r2SCAN run on cesium yttrium manganese chloride (CsYMnCl6) [P-31m] finished: volume = 31.2 Å³ per atom
HSE12s run on AuAg2Pt3Mg6Ba3 [Fmm2], +3% biaxial strain in the (010) plane (remark: doubtful: the average over energy may be far from the value at the Fermi level itself, and can even change the other way) finished: density of states within about 0.4 eV of the Fermi level = 0.386 states/eV per atom
DD-r²SCANH run on cesium vanadium oxide (Cs3VO4) [Imm2] finished: computed smallest direct gap = 6.604 eV
PET-OMAD-S+D3(BJ) (machine-learned potential) run on KNbO3 [P4mm], +2% biaxial strain in the (110) plane finished: volume = 12.9 Å³ per atom; vs observed: unstrained KNbO3 (P4mm): volume 12.98 Å³/atom (diffraction)